{"compound": "AgAuNi4Sn4", "space_group": "Pm", "system": "-2.4% uniaxial strain along [010]", "method": "SevenNet-l3i5 (machine-learned potential)", "cell volume per atom [Å3/atom]": 17.4}
{"compound": "PbFCl-type SrFBr", "method": "DFT (PBE)", "cell volume per atom [Å3/atom]": 22.7}
{"compound": "SnHf₃O₈", "space_group": "C2/m, #12", "method": "SevenNet-l3i5 (machine-learned potential)", "cell volume per atom [Å3/atom]": 12.7}
{"compound": "rutile TiO2", "space_group": "P42/mnm", "method": "r2SCAN+rVV10", "cell volume per atom [Å3/atom]": 10.4, "experiment": "volume 10.38 Å³/atom (diffraction)"}
{"compound": "ordered WGe₀.₅Si₁.₅", "space_group": "C2/m, #12", "system": "uniaxial strain ∥ [100]: +1%", "method": "DFT (PBEsol)", "cell volume per atom [Å3/atom]": 13.9}
{"compound": "Fe₂Co₄PbSi", "space_group": "R-3m, #166", "system": "(0001) plane strained biaxially by +1%", "method": "PET-OMat-S (machine-learned potential)", "cell volume per atom [Å3/atom]": 12.8}
{"compound": "Sn₃GeS₄Se₄", "space_group": "P-3m1, #164", "method": "vdW-DF", "cell volume per atom [Å3/atom]": 26.9}
{"compound": "Zr₅Al₂C₃", "space_group": "R-3m, #166", "system": "uniaxial strain ∥ [11-20]: +3%", "method": "r2SCAN meta-GGA", "cell volume per atom [Å3/atom]": 16.9}